Computed values

Compound, Symmetry, System, Functional, Remark, Mean atomic volume [A^3/atom], expt.
CuSe, P4/nmm, -, rev-vdW-DF2, doubtful, 18.9, CuSe (P63/mmc): volume 19.31 Å³/atom (diffraction)
GaBNP, P-6m2, -2.4% (0001) biaxial strain, RPBE+D3, -, 14.7, -
Hf₄Zr₂NbN₇, C2/m, [001] axis strained uniaxially by -1.5%, PBE, -, 11.6, -
ordered FeSe₀.₅Te₀.₅, P-6m2, [1-100] axis strained uniaxially by +1.5%, SevenNet-l3i5 (machine-learned potential), -, 17.0, -
B3AlN3As, P3m1, -, PET-MAD-S 1.6 (machine-learned potential), -, 8.6, -
layered alpha-LiAlO₂, -, -, rigid-ion Morse (force field), -, 7.9, LiAlO2 (P41212): volume 10.52 Å³/atom (diffraction)
PdAu, R-3m, -, revPBE, -, 17.0, -
LaTaP2Cl2, R-3m, at 6 GPa, r2SCAN, -, 21.4, -
PtPdGeSi, Pmc21, -, PBEsol, -, 15.4, -
columbite TiO₂, -, [001] axis strained uniaxially by +0.8%, GFN1-xTB (tight binding), -, 9.2, unstrained TiO2 (P42/mnm): volume 10.39 Å³/atom (diffraction)
TiMoC, P3m1, -, TPSS, -, 12.5, -
zinc-blende GeC, F-43m, +3.6% uniaxial strain along [111], r2SCAN, -, 12.3, -
ordered Ga₀.₅Al₀.₅Sb₀.₂₅P₀.₂₅As₀.₅, Aem2, -, MACE-MPA-0 (machine-learned potential), -, 24.1, -
Pb₂TiSnO₆, Pmm2, +0.5% (001) biaxial strain, SevenNet-0 (machine-learned potential), -, 13.8, -
L10 NiFe, -, [001] axis strained uniaxially by -0.75%, PBE, -, 11.3, unstrained NiFe (P4/mmm): volume 11.49 Å³/atom (diffraction)
BiSbS₃, C2, +1.2% (100) biaxial strain, PBE+D3(BJ), doubtful: it relaxed to a cell whose proportions differ from the given one's by over 8%, 24.6, -
ordered Sn₀.₂₅Si₀.₇₅O₂, Immm, -, r2SCAN, -, 8.9, -
ordered Cd₀.₇₅Hg₀.₂₅Se₀.₅Te₀.₅, Pmm2, -, PBE+D3, -, 32.3, -
GeSiC2, P3m1, -, PBE, -, 11.4, -
titanite (CaTiSiO₅), C2/c, -, LDA, -, 11.1, volume 12.44 Å³/atom (diffraction)
W2MoSi6, C222, +2.4% biaxial strain in the (100) plane, PET-OMAD-S (machine-learned potential), -, 13.8, -
Sc₂PI₃, P4/mmm, -, PBE, -, 30.3, -
SnO₂, P3₂21, -, PET-OMAD-S (machine-learned potential), -, 16.5, SnO2 (P42/mnm): volume 11.92 Å³/atom (diffraction)
ordered VNiSn₀.₂₅Si₀.₇₅, P-43m, -, MACE-MPA-0 (machine-learned potential), -, 14.5, -